Formula & Symmetry & Case & Method & Volume [Å³/atom] & measured \\
\hline
tetragonal LaVO₄ & I4₁/amd, #141 & biaxially strained by +3% in the (100) plane & DFT-PBEsol & 15.6 & unstrained LaVO4 (P21/c): volume 13.90 Å³/atom (293 K, diffraction) \\